{"formula": "Al2OSc6", "sg": "Fm-3m", "xc": "HSE", "remark": "doubtful: it includes the strain energy of another functional's geometry", "heat of formation [eV/atom]": -0.93}
{"formula": "Br2CaCl2", "sg": "P-1", "xc": "r2SCAN+D4", "remark": "doubtful: it includes the strain energy of another functional's geometry", "energy relative to the composition-weighted average of CaCl4 and CaBr4 in their P-1 forms [meV atom⁻¹]": -10.43}
{"formula": "PtTi3Zn2", "sg": "P-3m1", "xc": "GGA-PBEsol", "remark": "without LO-TO splitting", "ω_max(Γ) [cm⁻¹]": 266}
{"formula": "CaPbTe2", "sg": "R-3m", "xc": "rMS-RPBEl", "effective mass of electrons [m_0]": 0.21}
{"formula": "AlAs3Ga2InSb", "sg": "Amm2", "xc": "HSE", "volume [Å^3/atom]": 25.7}
{"formula": "BaSi2", "sg": "P6/mmm", "case": "+1% axial strain along [11-20] at fixed cross-section", "lab value": "BaSi2 (orthorhombic, Pnma): highest zone-centre phonon 486 cm⁻¹ (film, Raman microscopy)", "xc": "MACE-MPA-0 (machine-learned potential)", "remark": "without LO-TO splitting", "ω_max(Γ) [cm⁻¹]": 294}
{"formula": "ScInS2", "sg": "R-3m", "xc": "r²SCAN", "effective mass of electrons [m_0]": 0.87}
{"formula": "AlCo", "sg": "P213", "xc": "r²SCAN", "lowest q = 0 optical phonon frequency ν_opt (minus sign if imaginary) [cm⁻¹]": 160.0}